Computed values

ordered Sc0.5Ga0.125Al0.375N (Pm) was studied in GGA-PBEsol, where its cell volume per atom equals 10 Å³/atom.
AlGa2N3 (P3m1) was studied in LDA (VWN), where its calculated minimum vertical band gap equals 2.520 eV. Experiment gives AlGa2N3 (alloy, P63mc) a band gap of 4.09 eV (film, photoluminescence peak).
A two-dimensional (2D) nanosheet of BiSnSbTe4 (under an in-plane biaxial strain of -3%) was studied in PW91, where its calculated minimum vertical band gap equals 0.874 eV.
Within PBEsol+D3(BJ), 1T-SnSSe ((0001)-plane biaxial strain: -1%) is found to have a calculated minimum vertical band gap of 1.347 eV.